Simulation summary

Q: What does DFT-r2SCAN give for CaF2-type cobalt disilicide?
A: The volume is 12.5 Å³/atom.
Experimentally, CoSi2 (Fm-3m) has a volume of 12.87 Å³/atom (diffraction).

Q: What does DFT-r2SCAN give for orthorhombic LuCoSn (No. 62)?
A: The volume is 19.8 Å³/atom.